At the r2SCAN+U level, Rb2NaPu3O12 (R-3m) shows an E_f of -2.3 eV/atom. At the DFT-r2SCAN level, Na2CeWN4 (sodium cerium tungsten nitride) (Pmn21) shows an E_f of -0.9 eV/atom. At the r2SCAN+U level, MgV4O4(PO4)4 (P-1) shows an E_f of -2.5 eV/atom. According to DFT-r2SCAN, intermetallic Cu6Ga6Sn (Immm) has an E_f of 0.0 eV/atom. According to DFT-r2SCAN, intermetallic La2Pd3PtIn2 (P3m1) has an E_f of -0.9 eV/atom. According to r2SCAN+rVV10, C16H12N2S3 (P-1) has an E_f of 0.0 eV/atom. At the r2SCAN+rVV10 level, SrPb2I6 (strontium lead iodide) (C2/m) shows an E_f of -1.1 eV/atom. In the lab, Pt3Ga (Pm-3m) shows a formation enthalpy of -165 kJ/mol, or -0.428 eV/atom (powder, direct synthesis calorimetry at 1373 K). At the DFT-r2SCAN level, Pt3Ga (P4/mbm) shows an E_f of -0.5 eV/atom. At the DFT-r2SCAN level, CsGa(SeO3)2 (C2/m) shows an E_f of -1.4 eV/atom. According to DFT-r2SCAN, ordered Cs0.75Rb0.25Au (Pmmm) has an E_f of -0.3 eV/atom. At the r2SCAN+rVV10 level, C6H12Cl2MnN4O2 (P21/c) shows an E_f of -0.5 eV/atom. At the DFT-r2SCAN level, Na4Ga3Ge3O12Br (P-43n) shows an E_f of -2.0 eV/atom. At the r2SCAN+rVV10 level, Al2RhBr8 (aluminum rhodium bromide) (C2/m) shows an E_f of -1.0 eV/atom. At the DFT-r2SCAN level, CeGaSe2 (P21/m) shows an E_f of -1.5 eV/atom. At the r2SCAN+rVV10 level, K3ClF2 (Immm) shows an E_f of -2.7 eV/atom. According to DFT-r2SCAN, intermetallic TiNb2 (I4/mmm) has an E_f of 0.1 eV/atom. At the DFT-r2SCAN level, intermetallic Ca2Ag5Zn5 (Pmmm) shows an E_f of -0.2 eV/atom. At the DFT-r2SCAN level, KFeUS3 (potassium iron uranium sulfide) (Cmcm) shows an E_f of -1.5 eV/atom. At the DFT-r2SCAN level, Ce(TeO3)2 (P21/c) shows an E_f of -1.9 eV/atom. At the DFT-r2SCAN level, Y2ZnGa3 (Imm2) shows an E_f of -0.7 eV/atom. According to r2SCAN+rVV10, CaMgPBr (R-3m) has an E_f of -1.6 eV/atom. According to DFT-r2SCAN, intermetallic CaIrIn6 (P4/mmm) has an E_f of -0.3 eV/atom. According to DFT-r2SCAN, Sr11Ir4O24 (strontium iridium oxide) (I41/a) has an E_f of -2.2 eV/atom. At the DFT-r2SCAN level, intermetallic Y2CuIn3 (P3m1) shows an E_f of -0.5 eV/atom.